Formula, Symmetry, System, experiment, Functional, Calculated band gap [eV]
AlBNP, "P3m1, trigonal", (0001)-plane biaxial strain: +1.6%, -, GW (G0W0 from PBE), 2.31
zincite (zinc monoxide), -, (0001)-plane biaxial strain: -0.8%, unstrained ZnO (P63mc): band gap = 3.2 eV (300 K), PBE0@PBE, 3.28
RuPdSi2, P4/mmm, -, -, DFT-LDA, 0.00
hcp zinc metal, -, (11-20)-plane biaxial strain: +4.5%, "unstrained Zn (P63/mmc): band gap = 0 eV (a metal, no gap)", DFT-LDA, 0.00
epsilon-dititanium nitride, "P42/mnm, tetragonal", "under uniaxial strain of +2.4% in the [110] direction, other dimensions fixed", -, r²SCAN, 0.00
MgZn, "Pmma, orthorhombic", -, "band gap = 0 eV (oP4 (AuCd type), a metal, no gap)", LAK, 0.00
CsAu, Pm-3m, -, "optical gap = 2.6 eV (CsCl type, 298 K)", HSE06@PBE, 0.99
GeSiO4, "I-4, tetragonal", -, -, GGA-PBE, 4.93
zinc-blende ZnSe, -, -, "band gap = 2.58 eV (sphalerite, at Γ)", PBE0@PBE, 3.07
CdZnSe2, "P-4m2, tetragonal", under an applied pressure of 6 GPa, "CdZnSe2 (alloy, F-43m) at ambient pressure: band gap = 2.1 eV (experimental value quoted from Adachi's 2009 compilation)", GW (G0W0 from PBE), 1.88
zinc-blende gallium monophosphide, -, -, "band gap = 2.27 eV (zincblende, 300 K, indirect)", B3LYP, 2.86
zinc-blende gallium monoarsenide, "F-43m, cubic", -, "band gap = 1.42 eV (300 K, bulk)", PBE+D3, 0.23